Calculated properties

MgGa2Se4 in Fd-3m (on the lattice of MgSc2Se4) was studied in evGW0@r2SCAN, where its theoretical direct band gap equals 1.407 eV. Experimentally, unstrained MgGa2Se4 (defect chalcopyrite-like, tetragonal, I-4) has a band gap of 2.96 eV (powder, 300 K, UV-Vis-NIR diffuse reflectance).
Within r²SCAN, In7Sn2 in P-31m, #162 is found to have a length of lattice vector a of 5.859 Å, a lattice parameter c of 8.028 Å, a density of 7.243 g/cc, a nearest-neighbor distance averaged over all atoms of 3.309 Å and a mean Sn–neighbor distance (12 nearest neighbors) of 3.346 Å.
Al3B2P3As2 in R3m (+1.5% biaxial strain in the (0001) plane, other dimensions held) was studied in HSE06, where its lowest zone-center optical phonon frequency (negative if imaginary) equals 71.72 cm^-1.
N (nitrogen) in C2/c, #15 (+2% [001] uniaxial strain, lateral dimensions fixed) was studied in PET-OMAD-S+D3(BJ) (machine-learned potential) (remark: doubtful: it relaxed to a cell whose proportions differ from the given one's by over 8%), where its strain energy equals 0.437 meV atom⁻¹ and its uniaxial tensile stress (negative in compression) equals 0.079 GPa.
BaFeRhP2 in I-4m2, #119 was studied in HSE06, where its bulk modulus equals 99 GPa.
LaGaO2S in P4mm, #99 was studied in LDA, where its theoretical direct band gap equals 1.033 eV.
Hf4Ge4SeS3 in I4mm, #107 was studied in PBEsol, where its volume per atom equals 17 Å³ per atom.
Within PET-OMat-S (machine-learned potential), Mg4IrCu in I422, #97 is found to have an arithmetic mean of the Voigt and Reuss shear moduli of 31.07 GPa, a VRH Young's modulus of 80.55 GPa, a C11 of 94.42 GPa, a C12 of 70.64 GPa, a C13 of 32.34 GPa and a C33 of 133.2 GPa.
Within rev-vdW-DF2, GeP (germanium phosphide) in P-3m1, #164 (constrained to the SiP lattice) is found to have a nearest-neighbor distance averaged over all atoms of 2.328 Å and an average Ge-site bond length (4 nearest neighbors) of 2.365 Å.
Within PET-OMAD-S (machine-learned potential), HfZr2Pt3Zn3 in Amm2, #38 is found to have a lowest zone-center optical phonon frequency (negative if imaginary) of 90.09 cm^-1.
Within r²SCAN, Ca2RuNi2 in Immm is found to have an electron-phonon resistivity at 300 K of 21 μΩ-cm.
Within r²SCAN, K3AlP2 in Ibam is found to have a density of 1.974 g/cc, a nearest-neighbor distance averaged over all atoms of 2.816 Å, a length of lattice vector a of 7.678 Å, a unit-cell edge length b of 14.11 Å, a lattice parameter c of 6.406 Å and an average distance from the K site to its first coordination shell of 3.451 Å.
SnWMoTe6 in Cm, #8 was studied in r2SCAN+rVV10, where its lowest zone-center optical phonon frequency (negative if imaginary) equals 39.25 cm^-1.
chalcopyrite magnesium silicon arsenide was studied in r2SCAN+D3(BJ), where its volume per atom equals 23 Å³ per atom.
Li4OI2 in I4/mmm, #139 was studied in MS-PBEl (remark: doubtful: it relaxed to a cell whose proportions differ from the given one's by over 8%), where its formation energy per atom equals -1.5 eV per atom.
Within HSE06, In3AlSb2As2 in C2, #5 (at 2 GPa) is found to have a lowest zone-center optical phonon frequency (negative if imaginary) of 49.91 cm^-1.